tetragonal Ga3BP4 in P-4m2, no. 115 by GFN1-xTB (tight binding) -> compression modulus 84 GPa
tetragonal Ti4IrAg in P4/mmm, no. 123 by MACE-MPA-0 (machine-learned potential) (remark: without LO-TO splitting) -> maximum zone-center phonon frequency (no LO-TO splitting) 315 cm⁻¹
Sn2PtS3Se3 in Cm, +2% biaxial strain in the (001) plane by DD-r2SCANH -> calculated VBM–CBM gap 1.5 eV
orthorhombic Ca2BiSb2 in Immm, no. 71, -1.2% biaxial strain parallel to (100) by PBEsol+D3(BJ) -> calculated VBM–CBM gap 0.0 eV
CaPtSi in P4/nmm by GGA-PBEsol (remark: without LO-TO splitting) -> maximum zone-center phonon frequency (no LO-TO splitting) 310 cm⁻¹
cubic PbHg3Te4 in P-43m, no. 215 by WC -> Voigt–Reuss–Hill shear modulus 3.66 GPa, VRH-averaged elastic modulus E 10.64 GPa, stiffness matrix element C11 43.33 GPa, stiffness matrix element C12 33.70 GPa, stiffness matrix element C44 3.05 GPa, Voigt-Reuss-Hill Poisson ratio ν_VRH 0.452
monoclinic PdPtAuCu2 in Cm, no. 8, 5 GPa by HSE -> calculated VBM–CBM gap 0.0 eV
trigonal Nb2CN in P3m1, no. 156 by TPSS (remark: doubtful) -> ⟨vF⟩ 3.260 10⁵ m/s
trigonal Ba2Au in P-3m1, no. 164 by r²SCAN -> cell length a 4.766 Å, cell parameter along the c axis 7.702 Å, mass per unit volume 5.168 g/cc, mean NN distance 3.270 Å, minimum first-shell distance around Au 3.270 Å, maximum first-shell Au–neighbour separation r_max 3.270 Å
Ba3VSe5 in I4/mcm by DFT-LDA -> max. atomic spin moment ms 0.899 Bohr magnetons
monoclinic Cd2Hg3STe4 in Cm, no. 8, uniaxial strain ε = -0.8% along [010] by Stillinger-Weber (force field) -> E_strained − E_unstrained 0.321 meV per atom, uniaxial tensile stress (negative in compression) -0.403 GPa
rhombohedral GeBi2SeTe3 in R3m, no. 160, +3.6% biaxial strain parallel to (11-20) by DFT-LDA -> volume 31 Å^3/atom
tetragonal Cs2NaAlBr5F in I4mm, no. 107 by r²SCAN (remark: doubtful) -> direction-averaged hole mass mh (harmonic mean) 1.046 m₀
tetragonal TiLi in P4/nmm, no. 129 by r²SCAN -> calculated VBM–CBM gap 0.0 eV
MgHg4Se5 in I-4m2 by r²SCAN -> E_form -0.5 eV/atom
In3Al2P5 in I-4m2, -2% biaxial strain in the (001) plane by GGA-PBEsol (remark: doubtful) -> ε(0) 12
orthorhombic Nb2Co3Ni3 in C222, no. 21 by HSE -> density of states within about 0.4 eV of the Fermi energy 0.330 states/eV per atom, degree of spin polarisation around EF -16.88 %, frequency of the highest optical mode at Γ in the computed cell 265.9 cm⁻¹, max. atomic spin moment ms 1.963 Bohr magnetons, alloy formation enthalpy from the I4/mmm parent compounds NbCo3 and NbNi3 -39.52 meV per atom
orthorhombic InGa2AlAs4 in Pmm2, no. 25 by r²SCAN -> lowest ω_opt(Γ) (< 0 if imaginary) 56.93 cm⁻¹
orthorhombic YLuCo4Ge4 in Cmmm, no. 65 by HSE -> volume 15 Å^3/atom
tetragonal RbLiZnSe2 in I-4m2, no. 119 by PET-OMAD-S+D3(BJ) (machine-learned potential) (remark: without LO-TO splitting) -> maximum zone-center phonon frequency (no LO-TO splitting) 401 cm⁻¹
Zr2Pt2GePb in R3m by GGA-PBEsol -> volume 21 Å^3/atom
orthorhombic ReRh2 in Cmcm, no. 63, +2% biaxial strain parallel to (010) by SevenNet-0 (machine-learned potential) -> lowest ω_opt(Γ) (< 0 if imaginary) 43.96 cm⁻¹
orthorhombic HfZrTa2Si2 in Fmm2, no. 42 by PET-MAD-S 1.6 (machine-learned potential) -> Voigt–Reuss–Hill shear modulus 91.91 GPa, VRH-averaged elastic modulus E 229.1 GPa, Voigt-Reuss-Hill Poisson ratio ν_VRH 0.246, polycrystalline P-wave velocity 4.981 km/s, speed of sound (shear waves, polycrystal) 2.891 km/s, Debye characteristic temperature from elastic data 369.2 K
CdGeP2 in P-4m2 by r²SCAN -> mass per unit volume 4.557 g/cc, mean NN distance 2.410 Å, cell length a 3.888 Å, cell parameter along the c axis 5.956 Å, mean distance d_avg of the 4 nearest atoms from the Cd site 2.533 Å; vs expt.: CdGeP2 (chalcopyrite, I-42d): density 4.48 g/cm³
Y2Ir6B in Fm-3m by HSE -> E_form -0.8 eV/atom
orthorhombic ordered In0.8Ga0.2Sb in Imm2, no. 44 by r²SCAN -> volume 34 Å^3/atom
rhombohedral ordered Mg0.5Zn0.5O in R3m, no. 160, 2.5 GPa by WC -> calculated smallest direct gap 1.763 eV; vs expt.: Mg0.5Zn0.5O (alloy, P63mc): band gap 4.5 eV (film)
L10 manganese aluminum, uniaxial strain ε = +0.5% along [100] by r²SCAN -> lowest ω_opt(Γ) (< 0 if imaginary) 279.6 cm⁻¹
tetragonal NbRhPtPd in I-4m2, no. 119 by SevenNet-0 (machine-learned potential) -> Voigt–Reuss–Hill shear modulus 48.69 GPa, VRH-averaged elastic modulus E 136.3 GPa, stiffness matrix element C11 260.1 GPa, stiffness matrix element C12 222.8 GPa, stiffness matrix element C13 195.2 GPa, stiffness matrix element C33 286.4 GPa
rhombohedral Ge4SSeTe2 in R3m, no. 160 by rev-vdW-DF2 -> calculated VBM–CBM gap 0.5 eV
hexagonal LaHBrI in P63mc, no. 186 by r2SCAN+D3(BJ) -> conduction-band effective mass 1.77 m₀
orthorhombic Y2ScInN4 in Cmmm, no. 65 by PET-MAD-S 1.6 (machine-learned potential) -> lowest ω_opt(Γ) (< 0 if imaginary) 90.17 cm⁻¹